## Ca₂CoO₃ [No. 164]
r2SCAN meta-GGA results
cell volume per atom: 12 Å³/atom
experiment: Ca2CoO3 (Cm): volume = 19.71 Å³/atom (diffraction)

## InTlS2 [I4/mcm]
r2SCAN meta-GGA results
E_form: -0.2 eV/atom

## CdLuAlSe3Te [P1]
DFT (PBEsol) results
cell volume per atom: 29 Å³/atom

## ZrS₂Br₂ [No. 12], under biaxial strain of +1% in the (001) plane
HSE06+D3 results
calculated minimum vertical band gap: 2.416 eV
ΔE vs. the undeformed cell: 1.242 meV atom⁻¹
average in-plane stress (tensile positive): 0.797 GPa

## MgHgCdS₃ [No. 44]
PET-OMAD-S (machine-learned potential) results
lowest Γ-point phonon frequency excluding acoustic modes (imaginary reported as negative): 33.17 cm⁻¹

## MnSi2 [P6422]
r2SCAN meta-GGA results
cell volume per atom: 11 Å³/atom

## AgCdSeF [No. 129]
N12 results
lowest Γ-point phonon frequency excluding acoustic modes (imaginary reported as negative): 27.95 cm⁻¹

## CaPdGa₂Ge [No. 107]
HSE06 hybrid DFT results
calculated E_gap: 0.0 eV

## Sc₂AlSi₂ [No. 127]
MACE-MPA-0 (machine-learned potential) results
E_form: -0.7 eV/atom

## Ca₆HfSe₈ [No. 225]
DFT (PBEsol) results
cell volume per atom: 26 Å³/atom

## WRu₃In₂ [No. 123]
AM05 results
calculated E_gap: 0.0 eV

## W₂Mo₂Ru₃Pt [No. 35]
HSE06 hybrid DFT results
calculated E_gap: 0.0 eV

## Cs2SICl3Br2 [Fmm2]
r2SCAN meta-GGA results
cell volume per atom: 34 Å³/atom

## Ge₅SiN₈ [No. 166]
PET-MAD-S 1.6 (machine-learned potential) results
lowest Γ-point phonon frequency excluding acoustic modes (imaginary reported as negative): 156.0 cm⁻¹
mean κ_lat (T = 300 K): 45.38 W/m-K
in-plane (⊥ c) lattice thermal conductivity at 300 K: 43.03 W/m-K
c-axis lattice thermal conductivity at 300 K: 50.07 W/m-K
orientation-averaged phonon thermal conductivity at 300 K for isotopically pure material: 49.05 W/m-K

## Fe₅Al₄Si [No. 123]
PET-OMat-S (machine-learned potential) results
bulk modulus: 176 GPa

## MgB₂C₂ [No. 58], under +5.4% shear between [010] and [001]
r2SCAN+D3(BJ)-ATM results
ΔE vs. the undeformed cell: 5.751 meV atom⁻¹
shear stress component: 3.736 GPa